Calculated properties

Calculations on SrZnOS in P63mc with r2SCANh yield a ΔE_f of -2.08 eV atom⁻¹.

With r2SCAN meta-GGA, we obtain for LiLuMo2O8 in I-4 a ΔE_f of -2.58 eV atom⁻¹.

Calculations on LiNbB3H in Cmcm with r2SCAN meta-GGA yield a ΔE_f of -0.58 eV atom⁻¹.

Calculations on Cd2CrSbO6 in P21/c with GGA-PBE yield a ΔE_f of -1.38 eV atom⁻¹.

In experiments on AgF2 (Pbca), the formation enthalpy is -360.1 kJ/mol (at 298 K, from a thermochemical table). With r2SCAN+rVV10, we obtain for AgF2 (silver fluoride) in Immm a ΔE_f of -1.29 eV atom⁻¹.

Calculations on intermetallic ZrMnRu2 in Fm-3m with r2SCAN meta-GGA yield a ΔE_f of -0.37 eV atom⁻¹.

Calculations on Na3CrO4(O2)2 in P2 with GGA-PBE yield a ΔE_f of -1.31 eV atom⁻¹.

Calculations on RbNiZrF7 (rubidium nickel zirconium fluoride) in Amm2 with r2SCAN+U yield a ΔE_f of -3.31 eV atom⁻¹.